Calculated properties

hcp Ru (P63/mmc), +2.25% biaxial strain in the (0001) plane / rev-vdW-DF2 (remark: without LO-TO splitting) / ω_max(Γ) 264 cm^-1
HfTiZr2S8 (C2/m) / PBE / E_form -1.5 eV/atom
Sn2GeSi5 (Cmm2) / GFN1-xTB (tight binding) / volume 24 Å^3/atom
SnSiO4 (Cmmm), +1.2% biaxial strain in the (010) plane / RPBE / energy relative to the unstrained structure 5.693 meV/atom / ⟨σ∥⟩ (tension positive) 7.004 GPa
AlB2-type MgB2, +4.5% uniaxial strain along [1-100] / PBE+D4 / volume 10 Å^3/atom [experiment: unstrained MgB2 (P6/mmm): volume 9.68 Å³/atom (diffraction)]
Sn2Pt2S7Se (Cm), +3% uniaxial strain along [100], other dimensions held / r2SCAN+rVV10 / computed energy gap 1.3 eV
ZrVN2 (P4/mmm) / MACE-MPA-0 (machine-learned potential) (remark: not the ground state; without LO-TO splitting) / ω_max(Γ) 481 cm^-1
Zr6Al2CO (C2/m), +2.4% biaxial strain in the (001) plane / PBE / density of states within about 0.2 eV of the Fermi energy 0.644 states/eV per atom